We ran HSE06 hybrid DFT on anticotunnite disodium sulfide and found that its theoretical minimum direct energy gap is 3.22 eV, its density is 2.04 g/cm3 and its energy above the lowest-energy combination of other phases is 41 meV atom⁻¹. When Na2S (cubic, Fm-3m) is measured, the density is 1.856 g/cm³ (287 K).

We ran HSE06 hybrid DFT on AlInTe<sub>2</sub> [No. 140] and found that its theoretical minimum direct energy gap is 0.26 eV.

When RbVBr3 [P63/mmc] is calculated with HSE06 hybrid DFT, the theoretical minimum direct energy gap is 4.11 eV.

We ran HSE06 hybrid DFT on AlTe<sub>2</sub>Tl [No. 14] and found that its theoretical minimum direct energy gap is 2.19 eV.

When alpha-BiB3O6 [C2] is calculated with HSEsol, the theoretical minimum direct energy gap is 5.83 eV, the theoretical E<sub>gap</sub> with SO coupling is 4.98 eV, the density is 4.95 g/cm3 and the energy above the lowest-energy combination of other phases is 36 meV atom⁻¹. Experiment gives it a band gap of 4.55 eV (single crystal) and a density of 4.8969 g/cm³ (single crystal).

When cubic antiperovskite Ca<sub>3</sub>NP is calculated with DFT (PBE), the theoretical minimum direct energy gap is 0.82 eV.

We ran HSE06 hybrid DFT on EuGa<sub>2</sub>H<sub>8</sub> [No. 82] and found that its theoretical minimum direct energy gap is 3.27 eV and its density is 3.43 g/cm3.

When HfBiSbO$_{6}$ [P312] is calculated with r²SCANh, the theoretical minimum direct energy gap is 3.71 eV, the density is 8.13 g/cm3 and the energy above the lowest-energy combination of other phases is 87 meV atom⁻¹.

When NaYO2 [R3m] is calculated with HSE06 hybrid DFT, the theoretical minimum direct energy gap is 5.58 eV, the density is 4.28 g/cm3 and the energy above the lowest-energy combination of other phases is 34 meV atom⁻¹.

We ran r2SCAN meta-GGA on lithium tetrahydroborate (LiBH<sub>4</sub>) [No. 31] and found that its theoretical minimum direct energy gap is 6.72 eV.

We ran HSE06 hybrid DFT on Ba2HfSnO6 [R-3m] and found that its theoretical minimum direct energy gap is 4.58 eV.

When Bi2CdO6 [P-31m] is calculated with HSE06 hybrid DFT, the theoretical minimum direct energy gap is 1.61 eV.

When MnInBr3 [Pnma] is calculated with r²SCAN+U, the theoretical minimum direct energy gap is 2.65 eV.

We ran HSE06 hybrid DFT on CdI<sub>4</sub>Rb<sub>2</sub> [No. 227] and found that its theoretical minimum direct energy gap is 3.56 eV.

We ran HSE06 hybrid DFT on BeFO<sub>3</sub>P [No. 12] and found that its theoretical minimum direct energy gap is 8.35 eV.

We ran HSE06 hybrid DFT on In<sub>2</sub>KNaTe<sub>4</sub> [No. 97] and found that its theoretical minimum direct energy gap is 1.77 eV.

We ran r2SCAN meta-GGA on B<sub>2</sub>K<sub>2</sub>MnO<sub>6</sub> [No. 166] and found that its theoretical minimum direct energy gap is 1.37 eV.

When S<sub>5</sub>Si<sub>2</sub>Tl<sub>2</sub> [No. 82] is calculated with HSE06 hybrid DFT, the theoretical minimum direct energy gap is 3.15 eV.

When Cs2Mn3Cl8 [C2/m] is calculated with r²SCAN+U+rVV10, the theoretical minimum direct energy gap is 4.16 eV.

When F<sub>10</sub>Gd<sub>3</sub>Na [No. 160] is calculated with DFT (PBE), the theoretical minimum direct energy gap is 4.42 eV.

We ran HSE06 hybrid DFT on Ba6AsN3 [P63/m] and found that its theoretical minimum direct energy gap is 0.54 eV.

We ran HSE06 hybrid DFT on BeWO4 [F-43m] and found that its theoretical minimum direct energy gap is 6.62 eV.

When tin diiodide (SnI<sub>2</sub>) [No. 62] is calculated with HSE06 hybrid DFT, the theoretical minimum direct energy gap is 2.65 eV. In experiments on SnI2 (layered 2H-PbI2 type (1T) monolayer, P-3m1), the band gap is 2.9 eV (monolayer, film, scanning tunnelling spectroscopy).

We ran HSE06 hybrid DFT on cesium magnesium triiodide (CsMgI<sub>3</sub>) [No. 221] and found that its theoretical minimum direct energy gap is 2.56 eV. As measured, CsMgI3 (CsNiCl3 type, P63/mmc) has a band gap of 4.8 eV (approximate value).

We ran r2SCAN meta-GGA on dilithium metasilicate (Li<sub>2</sub>SiO<sub>3</sub>) [No. 20] and found that its theoretical minimum direct energy gap is 6.43 eV.

When AlF<sub>6</sub>MgNa [No. 82] is calculated with HSE06 hybrid DFT, the theoretical minimum direct energy gap is 9.53 eV.

We ran r2SCAN meta-GGA on rubidium fluoroborate (RbBF<sub>4</sub>) [No. 216] and found that its theoretical minimum direct energy gap is 8.13 eV.

We ran HSE06 hybrid DFT on CoLuO<sub>6</sub>Te [No. 149] and found that its theoretical minimum direct energy gap is 4.72 eV and its density is 7.35 g/cm3.

When BaSrLaI7 [C2/m] is calculated with HSE06 hybrid DFT, the theoretical minimum direct energy gap is 3.44 eV.

We ran r²SCANh on O<sub>9</sub>Rb<sub>2</sub>Sr<sub>2</sub>Te<sub>2</sub> [No. 164] and found that its theoretical minimum direct energy gap is 1.39 eV, its theoretical E<sub>gap</sub> with SO coupling is 1.33 eV, its density is 5.64 g/cm3 and its energy above the lowest-energy combination of other phases is 45 meV atom⁻¹.

When AlCsTe<sub>2</sub> [No. 122] is calculated with HSEsol, the theoretical minimum direct energy gap is 3.03 eV, the density is 4.48 g/cm3 and the energy above the lowest-energy combination of other phases is 56 meV atom⁻¹.

When Br<sub>9</sub>Co<sub>4</sub>I<sub>3</sub> [No. 5] (treated as non-magnetic) is calculated with r²SCAN+rVV10, the theoretical minimum direct energy gap is 1.16 eV.